Simulation summary

| compound | space group | system | measured | functional | remark | result |
|---|---|---|---|---|---|---|
| W5Au | Cmmm | - | - | r2SCAN | - | average volume per atom 16 Å³ per atom |
| SnHfSi2O8 | Cmm2 | - | - | mTASK | - | computed energy band gap 4.6 eV |
| CuC2NH2Br | P-1 | +2.4% biaxial strain in the (010) plane | - | r2SCAN+D3(BJ) | - | wavenumber of the lowest-lying optical phonon at the Brillouin zone centre (negative if imaginary) 46.27 cm-1 |
| ilmenite-type ZnTiO3 | R-3 | +2.4% biaxial strain in the (0001) plane, other dimensions held | - | r2SCAN | - | E_strain 18.37 meV atom⁻¹; mean in-plane normal stress in the tension-positive convention 11.30 GPa |
| ZnMoN2 (zinc molybdenum nitride) | P6_3mc | - | - | PET-OMat-S (machine-learned potential) | - | heat of formation -0.3 eV per atom |
| B3PAsSb | P3m1 | P = 2 GPa | - | r2SCAN | - | lattice constant a 3.425 Å; unit cell dimension c 8.420 Å; D_calc 5.050 g cm⁻³; mean distance to the closest neighbouring atom 2.039 Å; shortest bond length from B to its first coordination sphere 1.919 Å; largest B–ligand distance in the first coordination shell 2.270 Å |
| BeCu2GeTe2Se2 | C2 | - | - | PBEsol0 | - | BeCu2GeTe4–BeCu2GeSe4 mixing energy (I-4 endmembers as reference) 24.64 meV atom⁻¹ |
| Ca3Al2As4 (calcium aluminum arsenide) | C2/c | +1.2% (010) biaxial strain | - | HSE06 | without LO-TO splitting | ω_max(Γ) 365 cm-1 |
| Pt2IBr3 | P1 | - | - | r2SCAN | without LO-TO splitting | ω_max(Γ) 236 cm-1 |
| La2Te2S | R-3m | - | - | vdW-DF2 | - | wavenumber of the lowest-lying optical phonon at the Brillouin zone centre (negative if imaginary) 45.02 cm-1 |
| Cd6BeS7 (cadmium beryllium sulfide) | R3m | - | - | PBEsol | - | orientationally averaged effective hole mass (harmonic average) 0.381 m₀; shear modulus (VRH average) 16.38 GPa; Young's modulus (Voigt–Reuss–Hill average) 45.23 GPa; C11 82.05 GPa; C12 52.49 GPa |
| D03 Mg3Y | Fm-3m | - | - | PBEsol | - | heat of formation -0.1 eV per atom |
| LiCu2BiS4 (lithium copper bismuth sulfide) | I-42m | (001)-plane biaxial strain: +1.5%, cell clamped out of plane | - | PBEsol | - | average DOS within approximately ±0.2 eV of the Fermi level 0.479 states/eV per atom; E_strain 3.134 meV atom⁻¹; mean in-plane normal stress in the tension-positive convention 1.584 GPa |
| SrGa2O4 (strontium gallium oxide) | P2_1/m | - | - | AM05 | - | heat of formation -2.3 eV per atom |
| Cu2ZrBi2 intermetallic | P-3m1 | - | - | LDA | - | wavenumber of the lowest-lying optical phonon at the Brillouin zone centre (negative if imaginary) 58.56 cm-1 |
| HfRu2B2 (hafnium ruthenium boride) | I4/mmm | - | - | MACE-MPA-0 (machine-learned potential) | - | C44 74.33 GPa; Poisson's ratio (Hill) 0.366; polycrystalline P-wave velocity 5.334 km/s; polycrystalline shear wave velocity 2.449 km/s; θ_D from the mean sound velocity 359.1 K |
| PtAu2Al intermetallic | I4/mcm | - | - | r2SCAN+SOC | - | computed energy band gap 0.0 eV |
| Si3GeO8 | P1 | - | - | HSE06 | - | computed energy band gap 6.9 eV |
| InAlPSb | R3m | - | - | HISS | - | computed minimum direct energy gap 0.705 eV |
| F | Cmce | at 1 GPa | - | r2SCAN+D3(BJ) | without LO-TO splitting | ω_max(Γ) 1019 cm-1 |
| primitive-mixed CuAu Cu2ZnSnS4 | - | -2.4% (001) biaxial strain | unstrained Cu2ZnSnS4 (I-4): volume = 20.02 Å³/atom (293 K, diffraction) | PBEsol | - | average volume per atom 19 Å³ per atom |
| Cs2P2SO5 | Imm2 | - | - | B1WC | doubtful: it includes the strain energy of another functional's geometry | CsPS3–CsPO3 mixing energy (Immm endmembers as reference) 38.66 meV atom⁻¹ |
| In3GaB2As6 | P3m1 | - | - | WC | doubtful: it includes the strain energy of another functional's geometry | heat of formation 0.1 eV per atom |
| Rb2KTlI4 (rubidium potassium thallium iodide) | P2/m | - | - | r2SCAN | doubtful | conduction-band effective mass 0.54 m₀ |
| RhNi4Al5 | P4/mmm | - | - | vdW-DF3-opt2 | - | average DOS within approximately ±0.2 eV of the Fermi level 0.383 states/eV per atom |
| Ni3N | P-6m2 | on the lattice of Mn3N | unstrained Ni3N (P6322): band gap = 0 eV (metallic, no gap) | PBEsol | - | computed energy band gap 0.0 eV |
| CuLi | Pm-3m | - | - | BEEF-vdW | - | average volume per atom 13 Å³ per atom |
| ScTiRuFe intermetallic | F-43m | - | - | MACE-MPA-0 (machine-learned potential) | - | bulk modulus 159 GPa |
| RbLiSnCl6 (rubidium lithium tin chloride) | P312 | +1.6% (0001) biaxial strain | - | PET-OMat-S+D3(BJ) (machine-learned potential) | - | E_strain 1.222 meV atom⁻¹; mean in-plane normal stress in the tension-positive convention 0.412 GPa |
| Ti3Mg2 | R-3m | - | - | PBEsol | - | average DOS within approximately ±0.2 eV of the Fermi level 1.286 states/eV per atom; spin polarization P close to the Fermi level -1.43 %; maximum local spin moment 0.765 μB |
| GaVO4 (gallium vanadium oxide) | F-43m | - | - | PBEsol | doubtful | orientationally averaged effective hole mass (harmonic average) 2.926 m₀ |
| Hg2V2O7 (mercury vanadium oxide) | C2/m | - | - | PET-OMAD-S (machine-learned potential) | without LO-TO splitting | ω_max(Γ) 888 cm-1 |